{"compound": "Pt4GeSi3", "space_group": "Pm", "method": "GGA-PBE", "remark": "doubtful: it includes the strain energy of another functional's geometry", "energy of formation [eV/atom]": -0.60}
{"compound": "HgGeSe2", "space_group": "Pmn2_1", "method": "GGA-PBEsol", "hole mass (harmonic mean over directions) [m_e]": 0.310}
{"compound": "WMoS2Se2", "space_group": "P3m1", "system": "+1% biaxial strain in the (0001) plane", "method": "PET-OMat-S+D3(BJ) (machine-learned potential)", "remark": "without LO-TO splitting", "top optical phonon [cm-1]": 438}
{"compound": "PbTi2HfO6", "space_group": "P4/mmm", "method": "GGA-PBEsol", "density of states within about 0.2 eV of the Fermi level [states/eV per atom]": 0.295}
{"compound": "B2 AgGd", "measured": "a = 3.653 Å (diffraction)", "method": "LDA", "density [g/cm³]": 9.713, "mean distance to the nearest neighbour [Å]": 3.088, "lattice constant a [Å]": 3.565, "mean distance from the Gd site to its 8 nearest neighbours [Å]": 3.088}
{"compound": "SnGeO4", "space_group": "Cmmm", "method": "rigid-ion Morse (force field)", "remark": "without LO-TO splitting", "top optical phonon [cm-1]": 917}
{"compound": "CuGaW2O8", "space_group": "P2", "system": "+1.5% biaxial strain in the (100) plane, other dimensions held", "method": "GGA-PBEsol", "mean electron mass [m_e]": 1.48}
{"compound": "Cu2Ga2S3Se", "space_group": "P1", "system": "C2 order with 50% unlike pairs", "method": "GGA-PBEsol", "volume [Å³/atom]": 19.0}
{"compound": "Ru2HgSi", "space_group": "P4/mmm", "system": "+2.4% uniaxial strain along [110], other dimensions held", "method": "GGA-PBEsol", "remark": "doubtful", "energy relative to the unstrained cell [meV/atom]": 7.391}
{"compound": "cubic SrF2", "space_group": "Fm-3m", "system": "-1.5% biaxial strain in the (001) plane", "measured": "unstrained SrF2 (fluorite, Fm-3m): static permittivity = 6.19 (80 K)", "method": "GGA-PBEsol", "static permittivity": 6.8}
{"compound": "W2TiRuO8", "space_group": "Cm", "method": "revTPSS", "remark": "doubtful: it includes the strain energy of another functional's geometry", "energy of formation [eV/atom]": -1.83}
{"compound": "Tm3FeP3", "space_group": "C2/m", "method": "GGA-PBE", "energy of formation [eV/atom]": -1.17}
{"compound": "PbRuO3", "space_group": "Pm-3m", "system": "at 2.5 GPa", "method": "GGA-PBE", "net moment [μB/atom]": 0.34}
{"compound": "Al5B2P7", "space_group": "R3m", "method": "PET-OMAD-S (machine-learned potential)", "volume [Å³/atom]": 17.9}
{"compound": "TiCo", "space_group": "R-3m", "method": "rSCAN", "density of states within about 0.2 eV of the Fermi level [states/eV per atom]": 0.934, "mean Fermi velocity [10⁵ m/s]": 3.995}
{"compound": "Al2NP", "space_group": "R3m", "system": "-3% uniaxial strain along [1-100]", "method": "HSEsol", "calculated band gap [eV]": 0.00}
{"compound": "titanium(I) fluoride", "space_group": "Fm-3m", "system": "at 10 GPa", "method": "SCAN", "density of states within about 0.2 eV of the Fermi level [states/eV per atom]": 0.971, "mean Fermi velocity [10⁵ m/s]": 4.496}
{"compound": "LuYO3", "space_group": "P3m1", "system": "on the lattice of LaYO3", "method": "LDA", "calculated smallest direct gap [eV]": 3.739}
{"compound": "Si2GeO6", "space_group": "C2", "system": "-1.6% biaxial strain in the (010) plane", "method": "GGA-PBE", "longest distance from O to its first shell of neighbours [Å]": 1.754, "strain normal to the (010) plane [%]": 0.624}
{"compound": "YGa2", "space_group": "P6/mmm", "system": "+3% uniaxial strain along [0001], other dimensions held", "method": "r²SCAN", "density of states within about 0.2 eV of the Fermi level [states/eV per atom]": 0.365, "mean Fermi velocity [10⁵ m/s]": 6.794, "energy relative to the unstrained cell [meV/atom]": 7.174}
{"compound": "MgZnO2", "space_group": "Cm", "method": "mBJ", "hole mass (harmonic mean over directions) [m_e]": 1.737}
{"compound": "GaAlPSb", "space_group": "Pmm2", "method": "LDA", "lowest optical phonon at the zone centre (negative if imaginary) [cm⁻¹]": 73.59}
{"compound": "Ti3Nb3C4", "space_group": "P-3m1", "system": "at 5 GPa", "method": "r²SCAN", "lattice constant a [Å]": 3.078, "lattice constant c [Å]": 15.24, "density [g/cm³]": 6.247, "mean distance to the nearest neighbour [Å]": 2.124, "shortest distance from Ti to its first shell of neighbours [Å]": 2.066, "longest distance from Ti to its first shell of neighbours [Å]": 2.193}
{"compound": "TaW2", "space_group": "Fmmm", "method": "GGA-PBEsol", "density of states within about 0.2 eV of the Fermi level [states/eV per atom]": 0.442, "mean Fermi velocity [10⁵ m/s]": 7.942}